| Formula | Space group | Case | Method | Remark | Result | lab value |
|---|---|---|---|---|---|---|
| monoclinic BiSb₃Se₄Te₂ | Pm | two-dimensional (2D) nanosheet, 1-layer | HSE06@PBE | - | calculated direct band gap 1.497 eV | - |
| Sn₂GeSSe₅ | - | two-dimensional (2D) nanosheet | PBE+D3 | doubtful | ionization potential 6.01 eV | - |
| hexagonal Ni₇Si₄ | P-6m2 | Al at the Si position (3-fold site), 25% Al substitution | GGA-PBEsol | doubtful: the average over energy may be far from the value at the Fermi level itself, and can even change the other way | density of states within about 0.4 eV of the Fermi energy 0.529 states/eV per atom | - |
| YNbO4 | P2/c | (001) surface, 10.5 Å film | GGA-PBEsol | - | calculated band gap E_g 3.48 eV | bulk YNbO4 (monoclinic fergusonite, C2/c): band gap = 4.56 eV (powder, 300 K, diffuse reflectance) |
| rhombohedral Sb | R-3m | neutral interstitial C atom, 32-atom cell, μ_i = μ_i(pure element) | GGA-PBE | - | E_form 3.51 eV | - |
| (10-10)-oriented rhombohedral Li₆AgZn surface | R-3m | 6.5 Å thick film | GGA-PBEsol | - | average nearest-neighbor distance 2.658 Å; slab thickness d between the centres of the outermost atoms 8.279 Å; minimum atomic pair distance r_min 2.469 Å | - |
| cubic MgCr₂S₄ | Fd-3m | Pd at the Cr position, 25% Pd substitution | LAK | - | net magnetic moment of the simulation cell (spin only) 8.094 μB; largest local spin magnetic moment μ_spin 3.009 μB | - |
| quartz (SiO₂) | P3₁21 | - | GGA-PBEsol | - | ΔE_f -2.77 eV/atom | formation enthalpy = -910.94 kJ/mol (alpha, 298 K) |
| InGaSe2 | Cm | sheet, 1 layer | GLLB-SC | - | calculated band gap E_g 2.78 eV | - |
| hexagonal LiZn₃ | P6₃/mmc | neutral Li vacancy, supercell of 24 atoms, under zinc-rich conditions | MACE-MPA-0 (machine-learned potential) | - | E_form 0.37 eV | - |
| (010)-oriented orthorhombic PtSi surface | Pnma | 3.6 Å thick film | GGA-PBE | - | work function φ 4.97 eV | PtSi (Pnma): work function = 5.4 eV (approximate mid-value of reported values) |
| MnFeNi2 | Pmmm | - | GGA-PBEsol | not the ground state | unit-cell parameter a 2.442 Å; length of lattice vector b 3.550 Å; unit-cell parameter c 4.901 Å; theoretical density 8.918 g/cc; average nearest-neighbor distance 2.442 Å; minimum atomic pair distance r_min 2.442 Å | - |
| (11-20)-oriented rhombohedral SrCdF₄ surface | R-3m | 7.9 Å thick film | GGA-PBEsol | - | calculated band gap E_g 4.03 eV | - |
| orthorhombic Sr₂PdAu₃Ge₄ | C222 | - | r²SCAN | - | average distance between Au and its 4 nearest neighbours 2.628 Å | - |
| orthorhombic WMo₂Si₆ | C222 | neutral Mo vacancy, supercell of 36 atoms | LDA | - | mean outward NN displacement Δr around the defect -0.071 Å; largest displacement magnitude among host-lattice atoms 0.112 Å | - |
| rhombohedral Pb₄S₂SeTe | R3m | - | GGA-PBE | - | unit-cell parameter a 4.381 Å; unit-cell parameter c 42.97 Å | - |